compound  symmetry  measured  method  result
Ru2AlGe  P4/mmm  -  DFT-r2SCAN  bulk modulus B 235 GPa
LaNiIrAs2  P4/nmm  -  DFT-r2SCAN  reflectance at a wavelength of 450 nm 39 %; reflectance at a wavelength of 550 nm 35 %; reflectance at a wavelength of 633 nm 42 %; reflectance at a wavelength of 650 nm 43 %
C$_{6}$H$_{16}$Br$_{4}$CuN$_{2}$  P$\bar{1}$  volume = 11.95 Å³/atom (293 K, diffraction)  r2SCAN+rVV10  mean atomic volume 11.4 Å^3/atom
C$_{5}$H$_{4}$Br$_{2}$CuN  P2$_{1}$/c  -  r2SCAN+rVV10  average QTAIM charge of N -1.31 e; average QTAIM charge of H 0.10 e; average QTAIM charge of Cu 0.56 e; average QTAIM charge of C 0.19 e; average QTAIM charge of Br -0.31 e